Calculated properties

Formula	Space group	Case	measured	Theory	Remark	Formation energy [eV/atom]
PtCu	Pmmn	-	-	PBEsol	-	-0.08
VNbCN	P3m1	-	-	PBE	-	-0.75
GaAl₂P₂Sb	P3m1	-	-	PBEsol	-	-0.34
V₃NbN₄	P4/mmm	-	-	PET-OMat-S (machine-learned potential)	-	-0.97
BN	P-6m2	started as P-6m2	BN (hexagonal (graphite-like), P63/mmc): formation enthalpy -254 kJ/mol	r2SCAN+rVV10	doubtful: it includes the strain energy of another functional's geometry	-1.45
rock-salt ScSe	Fm3̄m	-	-	LDA	-	-1.78
Ba₂SrAl₃Si₃H₃	R3	-	-	PBEsol	-	-0.48
B2 HfRu	Pm-3m	-	formation enthalpy -184 kJ/mol (by calorimetry)	r2SCAN	-	-0.86
Ta₃TiC₄	P4/mmm	-	-	r2SCAN	doubtful: it includes the strain energy of another functional's geometry	-0.84
ordered K₂Se₀.₇₅S₀.₂₅	Pm3̄m	-	-	PET-OMAD-S (machine-learned potential)	-	-1.09
2H-ZnSe	-	-	ZnSe (α, F-43m): formation enthalpy -164.5 kJ/mol, or -0.8525 eV/atom (298.15 K, vapour pressure)	PET-OMAD-S (machine-learned potential)	-	-0.67
TiSiO₄	F4̄3m	-	-	r2SCAN	-	-3.13
ordered Cd₀.₅Zn₀.₅S₀.₅Se₀.₅	R3m	-	-	PW91	-	-0.71
HfNb2CN2	P-3m1	-	-	PBEsol	-	-1.25
LaRu₂Si₂	I4/mmm	-	-	PBEsol	-	-0.89
Hf2CN	P-6m2	-	-	LDA	-	-1.62
AlBPSb	P3m1	-	-	r2SCAN	-	-0.15
Nb2TaRu3	P4/mmm	-	-	r2SCAN	-	-0.29
A15 Mo₃Ge	-	-	formation enthalpy -21 kJ/mol	MACE-MPA-0 (machine-learned potential)	-	-0.16
TaTiCo6	P-6m2	-	-	PET-OMat-S (machine-learned potential)	-	-0.25
Ta₃VC₂	P3m1	-	-	PET-OMat-S (machine-learned potential)	-	-0.57
A15 V₃Au	-	-	-	PBEsol	-	-0.09
TaMo₂Pt	P4₂/mmc	-	-	r2SCAN+SOC	doubtful: it includes the strain energy of another functional's geometry	-0.22
ordered LiZnAs₀.₅P₀.₅	P4̄m2	(1,1) superlattice	-	PET-MAD-S 1.6+D3(BJ) (machine-learned potential)	-	-0.67